Simulation summary

DFT (r2SCAN) predicts that Sc2SiTe in R-3m has a density of states within about 0.4 eV of the Fermi level of 0.188 states/eV per atom.
DFT (r2SCAN) predicts that rhombohedral Cd3MgS2Se2 in R3m has a formation energy of -0.97 eV/atom.
Experiment gives CuBiS2 (Pnma) a band gap of 1.65 eV. DFT (LDA) gives CuBiS2 in Pnma a calculated band gap of 0.48 eV.
DFT-PBEsol predicts that RuCo2GeSi2 in P4mm has a lowest optical phonon at the zone centre (negative if imaginary) of 98.56 cm⁻¹.
DFT (r2SCAN) gives tetragonal Y2CuNi in P4/mmm (remark: doubtful) a mean Fermi velocity of 5.490 10⁵ m/s.
DFT (r2SCAN) predicts that SrTiPt2Ga in I-4m2 (-0.5% biaxial strain in the (001) plane) has a lattice constant a of 4.148 Å, a lattice constant c of 11.63 Å, a density of 9.877 g/cm³, a mean distance to the nearest neighbour of 2.717 Å, a shortest distance from Ga to its first shell of neighbours of 2.588 Å and a longest distance from Ga to its first shell of neighbours of 2.588 Å.
rev-vdW-DF2 predicts that orthorhombic LiAgS in Cmme has a calculated band gap of 1.78 eV.
DFT-PBEsol gives rhombohedral Mg2Cd3SSe4 in R3m ((0001) biaxial strain, ε = -1.5%) an energy relative to the unstrained cell of 3.291 meV/atom and a mean in-plane stress, positive in tension of -1.328 GPa.
DFT (r2SCAN) predicts that Au2AgIn in P4/mmm has a resistivity times mean free path, ρλ (in the basal plane) of 8.381 10⁻¹⁶ Ω m² and a resistivity times mean free path, ρλ (along c) of 10.03 10⁻¹⁶ Ω m².
In experiments on NaF (Fm-3m), the volume is 12.44 Å³/atom (303 K, diffraction). r²SCAN+rVV10 gives NaF in I4/mmm (remark: doubtful: two programs disagree under rVV10) a volume of 15.8 Å³/atom.
DFT (r2SCAN) predicts that monoclinic HfTiGe2 in P2/m has a lattice constant a of 3.095 Å, a lattice constant b of 3.743 Å, a lattice constant c of 6.169 Å, a density of 8.887 g/cm³, a mean distance to the nearest neighbour of 2.649 Å and a β of the conventional cell of 103.7 °.
HSE12 predicts that tetragonal AgCuZnTiSe4 in I-4 has a volume of 23.8 Å³/atom.
AM05 gives orthorhombic RhCu in Amm2 a volume of 12.6 Å³/atom.
rVV10 gives hexagonal WSSe in P-6m2 (+1.2% shear deformation between [1-100] and [0001]) a lowest optical phonon at the zone centre (negative if imaginary) of 22.27 cm⁻¹.
PET-OMAD-S (machine-learned potential) predicts that hexagonal WTaSi2 in P-6m2 has a formation energy of -0.25 eV/atom.
hybrid DFT (HSE06) predicts that tetragonal GeSi2 in I4_1/amd has a calculated smallest direct gap of 1.082 eV.
DFT-PBEsol gives tetragonal Mg5S2Te3 in I-4m2 (remark: without LO-TO splitting) a highest zone-center phonon of 331 cm-1.
OFR2 predicts that monoclinic NaIn2GaI4 in P2/m has a formation energy of -0.77 eV/atom.
hybrid DFT (HSE06) predicts that tetragonal Sc3RuAg2 in P4/mmm (under uniaxial strain of +2% in the [001] direction, other dimensions fixed) has a lowest optical phonon at the zone centre (negative if imaginary) of 74.61 cm⁻¹.
TASK gives trigonal In2GaAl3N6 in P31m an electron effective mass of 0.23 m_e.
Measurements on Pd2In (Pnma) find a formation enthalpy of -181.2 kJ/mol (powder, 320 K, liquid-tin solution calorimetry). DFT-PBEsol gives cubic Pd2In in Fd-3m a formation energy of -0.21 eV/atom.
hybrid DFT (HSE06) predicts that monoclinic Ca4SnAs7 in Cm (remark: doubtful) has an energy of mixing from CaSn2 and CaAs2 in the Cmcm structure of 8.334 meV/atom.
HSE12s gives Pt2CuGa in P4/mmm a density of states within about 0.2 eV of the Fermi level of 0.183 states/eV per atom and a mean Fermi velocity of 6.395 10⁵ m/s.
optB86b-vdW gives orthorhombic HfNb3Sn2 in Amm2 (remark: doubtful: it includes the strain energy of another functional's geometry) a formation energy of -0.21 eV/atom.